Computed values

- CrB-type NiB: r2SCAN+D3 E_f -0.3 eV per atom [experimental value: formation enthalpy = -46 kJ/mol (quoted from thermochemical reference data)]
- wolframite TaInO₄: HSE bulk elastic modulus 192 GPa [experimental value: bulk modulus = 179 GPa (wolframite)]
- strontianite (SrCO₃) (space group Pnma): SCAN modulus of elasticity in shear (isotropic) 35.7 GPa, E_iso 90.8 GPa, isotropic transverse contraction ratio 0.272, stiffness matrix element C11 71.5 GPa, stiffness matrix element C12 36.9 GPa, stiffness matrix element C13 44.2 GPa [experimental value: shear modulus = 32 GPa (strontianite (aragonite type), single crystal, 298 K, aggregate from single-crystal stiffnesses, Brillouin spectroscopy)]
- Nb₂Mn₄O₉ (space group P-3c1): r2SCAN+rVV10 spin moment of manganese 4.08 Bohr magnetons [experimental value: ordered moment = 5 μB (ordered corundum, for Mn)]